Calculations on Hf4S5Te3 (P3m1) with r2SCAN+rVV10 (remark: without LO-TO splitting) yield a top optical phonon of 317 cm⁻¹. With rVV10, we obtain for GaCl2I (C2/m) (remark: without LO-TO splitting) a top optical phonon of 382 cm⁻¹. With PET-OMAD-S (machine-learned potential), we obtain for InPtPd2 (P4/mmm) (remark: without LO-TO splitting) a top optical phonon of 197 cm⁻¹. Calculations on Pb4Mg2S3Se3 (C2/m) with DFT-PBEsol (remark: without LO-TO splitting) yield a top optical phonon of 241 cm⁻¹. Calculations on Pt2AgB (P-3m1) with hybrid DFT (HSE06) (remark: without LO-TO splitting) yield a top optical phonon of 500 cm⁻¹. Calculations on MnCo3 (Pm-3m) with DFT-PBEsol (remark: without LO-TO splitting) yield a top optical phonon of 286 cm⁻¹. With DFT-PBEsol, we obtain for NbZr2TiN4 (Pmm2) (remark: without LO-TO splitting) a top optical phonon of 587 cm⁻¹. With DFT-PBEsol, we obtain for ordered Sn0.4Si0.6 (Imm2) (at 3 GPa) (remark: without LO-TO splitting) a top optical phonon of 461 cm⁻¹. Calculations on CsHF2 (R-3m) with vdW-DF (remark: without LO-TO splitting) yield a top optical phonon of 1514 cm⁻¹. With HISS, we obtain for SrCa2F6 (P-31m) (+1.6% isotropic strain within the (0001) plane) (remark: without LO-TO splitting) a top optical phonon of 385 cm⁻¹. Calculations on Si3Ge5 (Pmm2) with DFT (r2SCAN) (remark: without LO-TO splitting) yield a top optical phonon of 475 cm⁻¹. With DFT-PBEsol, we obtain for K2MgGeSe4 (I-42m) (remark: without LO-TO splitting) a top optical phonon of 305 cm⁻¹. With DFT (LDA), we obtain for K5AgO2Po (P4/mmm) (remark: without LO-TO splitting) a top optical phonon of 558 cm⁻¹. Calculations on FeNbVO6 (P1) with DFT-PBEsol (remark: without LO-TO splitting) yield a top optical phonon of 783 cm⁻¹. Calculations on InSbS3 (C2/m) with DFT (LDA) (remark: without LO-TO splitting) yield a top optical phonon of 313 cm⁻¹. With DFT-PBEsol, we obtain for Hg3TeS2 (C2) (remark: without LO-TO splitting) a top optical phonon of 322 cm⁻¹. With hybrid DFT (HSE06), we obtain for CsRbH2S2 (Pm) (+1.5% (100) biaxial strain, out-of-plane dimension fixed) (remark: doubtful: the differences between the cells may be largely numerical noise or rounding; without LO-TO splitting) a top optical phonon of 2683 cm⁻¹. Calculations on Cs6H4IBr (C2/m) with DFT (r2SCAN) (remark: without LO-TO splitting) yield a top optical phonon of 631 cm⁻¹. Calculations on Ca2CdIn (P4/mmm) with DFT-PBEsol (remark: without LO-TO splitting) yield a top optical phonon of 161 cm⁻¹. With DFT-PBEsol, we obtain for Ti2RuSi2 (P4/mbm) (remark: without LO-TO splitting) a top optical phonon of 475 cm⁻¹. Calculations on MgCdO2 (Pmmn) with DFT (r2SCAN) (remark: without LO-TO splitting) yield a top optical phonon of 526 cm⁻¹. With PET-MAD-S 1.6 (machine-learned potential), we obtain for Sr2AgAu4Sb3 (P-4m2) (in the Ba2AgAu4Sb3 lattice) (remark: without LO-TO splitting) a top optical phonon of 160 cm⁻¹. Calculations on ZnIn2GeO6 (R-3) with PET-OMat-S+D3(BJ) (machine-learned potential) (remark: without LO-TO splitting) yield a top optical phonon of 653 cm⁻¹. Calculations on tellurium (R-3) (at 0.5 GPa) with DFT (LDA) (remark: without LO-TO splitting) yield a top optical phonon of 126 cm⁻¹. Measurements on Te (trigonal, P3121) at ambient pressure find a highest zone-centre phonon of 140 cm⁻¹ (300 K, Raman scattering).